First-principles data

Q: What does PBEsol give for SiO2 (P2_1/c) (-0.75% biaxial strain parallel to (100))?
A: The volume is 16 Å³ per atom.
Experimentally, unstrained SiO2 (P3121) has a volume of 12.58 Å³/atom (diffraction).

Task: estimate the PBEsol result for Sc4Sb2PSe (P4/mmm) (fixed Sc4As2PSe cell).
Answer: density of states within about 0.2 eV of the Fermi level 0.246 states/eV per atom, shear modulus (Hill average) 61.16 GPa, Young's modulus (Hill average) 158.7 GPa, elastic constant C11 313.6 GPa, elastic constant C12 37.89 GPa and elastic constant C13 39.93 GPa

Q: What does r2SCAN+D3(BJ) give for C10H10O4Te2 (P-1) (at 1 GPa)?
A: The hole mass (harmonic mean over directions) is 1.022 m_e.

Task: estimate the vdW-DF3-opt2 result for L1₂-ordered Pt3Ag (+1% uniaxial strain parallel to [110]).
Answer: mean Fermi velocity 4.201 10⁵ m/s, energy relative to the unstrained cell 0.794 meV/atom and uniaxial stress, positive in tension 1.618 GPa

Task: estimate the PET-OMAD-S (machine-learned potential) result for CrV2MoN4 (P-3m1) (+1% biaxial strain parallel to (0001)).
Answer: energy relative to the unstrained cell 3.620 meV/atom and mean in-plane stress, positive in tension 6.644 GPa

Task: estimate the PBEsol result for Ir5RhCo10 (C222).
Answer: formation energy 0.0 eV per atom

Task: estimate the PBEsol result for NaZnCoH6 (P312).
Answer: bulk modulus 43 GPa

Q: What does PBEsol give for Nb5Ir (C2/m)?
A: The formation energy is -0.3 eV per atom.